Calculations on ScAuGa [P-62m] with optPBE-vdW yield a V/N of 19 Å^3/atom. With HSE06+D3(BJ), we obtain for C₆H₆ [Pbca] a V/N of 10 Å^3/atom. In the lab, it shows a volume of 10.30 Å³/atom (150 K, diffraction). With r²SCAN, we obtain for pyrochlore Lu2V2O7 [Fd-3m] (no spin) a V/N of 11 Å^3/atom. With r²SCAN, we obtain for Ga₃BN₃P [Cm] a V/N of 12 Å^3/atom. With r2SCAN+D3(BJ), we obtain for TaWMoS₆ [Cm] (+1% isotropic strain within the (001) plane) a V/N of 19 Å^3/atom. Calculations on Ag₂HgGeSOTe₂ [P1] with GGA-PBEsol yield a V/N of 23 Å^3/atom. With SevenNet-l3i5+D3(BJ) (machine-learned potential), we obtain for H8TiAs2F6 [P-3m1] (remark: doubtful: it relaxed to a cell whose proportions differ from the given one's by over 8%) a V/N of 11 Å^3/atom. With r²SCAN, we obtain for CoAg4Cu3 [P3m1] (-1.5% biaxial strain in the (10-10) plane) a V/N of 14 Å^3/atom. With PET-OMat-S (machine-learned potential), we obtain for Fe8Ag [I4/mmm] a V/N of 12 Å^3/atom. With PET-OMat-S (machine-learned potential), we obtain for AuAg₂Sn₄ [C2/m] a V/N of 24 Å^3/atom. With r2SCAN+rVV10, we obtain for Sn3Si5C6Ge2 [P3m1] (-0.8% biaxial strain in the (0001) plane) a V/N of 15 Å^3/atom. With MACE-MPA-0 (machine-learned potential), we obtain for UAsTe [P4/nmm] (+3% isotropic strain within the (001) plane) a V/N of 26 Å^3/atom. In experiments on unstrained UAsTe (P4/nmm), the volume is 25.36 Å³/atom (diffraction). With PET-MAD-S 1.6 (machine-learned potential), we obtain for Ag2InAsS4 [Ama2] a V/N of 24 Å^3/atom. With r²SCAN, we obtain for ordered Ag₂In₀.₅Ga₀.₅ [Cmcm] a V/N of 18 Å^3/atom. With r²SCAN, we obtain for Ta5Nb3N8 [Amm2] a V/N of 11 Å^3/atom. With HSE, we obtain for CuAuInAlTe₄ [I4̄] (+0.8% isotropic strain within the (110) plane) a V/N of 31 Å^3/atom.